We ran HISS on tetragonal HgPtTi (P4/nmm) (+3.6% shear strain between [100] and [001]) and found that its density of states within about 0.2 eV of the Fermi level is 0.451 states/eV per atom, its energy relative to the unstrained cell is 2.844 meV/atom and its shear stress is 1.363 GPa. When tetragonal CuGa<sub>5</sub>Hf (P4/mmm) is calculated with r2SCAN+rVV10, the density of states within about 0.2 eV of the Fermi level is 0.302 states/eV per atom. We ran r²SCAN on La2AsSe (Pmmn) and found that its density of states within about 0.2 eV of the Fermi level is 0.370 states/eV per atom, its shear modulus (Hill average) is 41.19 GPa, its Young's modulus (Hill average) is 103.5 GPa, its Poisson's ratio (Hill average) is 0.257, its longitudinal speed of sound in a polycrystal is 4.518 km/s and its transverse speed of sound in a polycrystal is 2.586 km/s. When tetragonal Ba<sub>2</sub>HfO<sub>6</sub>Ta (P4/mmm) is calculated with HSE, the density of states within about 0.2 eV of the Fermi level is 0.217 states/eV per atom. We ran LAK on fct CoPt (+2.4% uniaxial strain along [110]) and found that its density of states within about 0.2 eV of the Fermi level is 0.767 states/eV per atom, its mean Fermi velocity is 4.566 10⁵ m/s, its spin polarisation near the Fermi level is -64.62 %, its largest spin moment on one atom is 2.293 μB, its energy relative to the unstrained cell is -0.872 meV/atom and its uniaxial stress, positive in tension is 0.331 GPa. In experiments on CoPt (P4/mmm), the ordered moment is 1.7 μB (for Co, on a powder). When orthorhombic ordered WSi<sub>0.5</sub>Ge<sub>0.5</sub> (Cmmm) is calculated with OFR2, the density of states within about 0.2 eV of the Fermi level is 0.662 states/eV per atom and the mean Fermi velocity is 6.574 10⁵ m/s. When orthorhombic GaNi<sub>2</sub>Ta<sub>2</sub> (Cmmm) is calculated with r²SCAN, the density of states within about 0.2 eV of the Fermi level is 0.598 states/eV per atom, the Drude plasma energy (mean over directions) is 4.711 eV and the resistivity times mean free path, ρλ (mean over directions) is 10.57 10⁻¹⁶ Ω m². When Pt7Ni (Fm-3m) (+2% biaxial strain in the (001) plane) is calculated with PBEsol+SOC, the density of states within about 0.2 eV of the Fermi level is 1.629 states/eV per atom, the largest spin moment on one atom is 0.789 μB and the largest orbital moment on one atom, in size is 0.044 μB. When trigonal CN<sub>4</sub>Nb<sub>3</sub>Ta<sub>2</sub> (P3m1) (on the lattice of Ta2W3CN4) is calculated with r²SCAN, the density of states within about 0.2 eV of the Fermi level is 0.261 states/eV per atom. We ran mBEEF on tetragonal ordered Hf<sub>0.5</sub>Zr<sub>0.5</sub>NbGe (I4mm) and found that its density of states within about 0.2 eV of the Fermi level is 0.468 states/eV per atom. We ran WC on cubic Cu<sub>5</sub>Nb (F-43m) (on the lattice of ZrCu5) and found that its density of states within about 0.2 eV of the Fermi level is 0.535 states/eV per atom. When CaZrCu2 (P4/mmm) is calculated with r2SCAN+rVV10, the density of states within about 0.2 eV of the Fermi level is 0.881 states/eV per atom. When trigonal ordered Hf<sub>0.5</sub>Zr<sub>0.5</sub>Se<sub>1.5</sub>Te<sub>0.5</sub> (P3m1) (-1% biaxial strain in the (0001) plane) is calculated with LDA+SOC, the density of states within about 0.2 eV of the Fermi level is 0.213 states/eV per atom. When rhombohedral CaSeTeY (R3m) is calculated with r²SCAN, the density of states within about 0.2 eV of the Fermi level is 0.400 states/eV per atom, the mean Fermi velocity is 5.687 10⁵ m/s, the Drude plasma energy (mean over directions) is 3.830 eV, the Drude plasma energy (in the basal plane) is 4.150 eV, the Drude plasma energy (along c) is 3.091 eV and the resistivity times mean free path, ρλ (mean over directions) is 21.01 10⁻¹⁶ Ω m². We ran optB88-vdW on B2 nickel monoaluminide (+6.75% shear strain between [001] and [110]) and found that its density of states within about 0.2 eV of the Fermi level is 0.410 states/eV per atom, its mean Fermi velocity is 7.250 10⁵ m/s, its energy relative to the unstrained cell is 19.51 meV/atom and its shear stress is 7.722 GPa. When hexagonal GeIrTi (P-6m2) is calculated with GGA-PBEsol, the density of states within about 0.2 eV of the Fermi level is 0.650 states/eV per atom, the mean Fermi velocity is 4.335 10⁵ m/s, the shear modulus (Hill average) is 84.42 GPa, the Young's modulus (Hill average) is 223.6 GPa, the elastic constant C11 is 390.6 GPa and the elastic constant C12 is 236.7 GPa.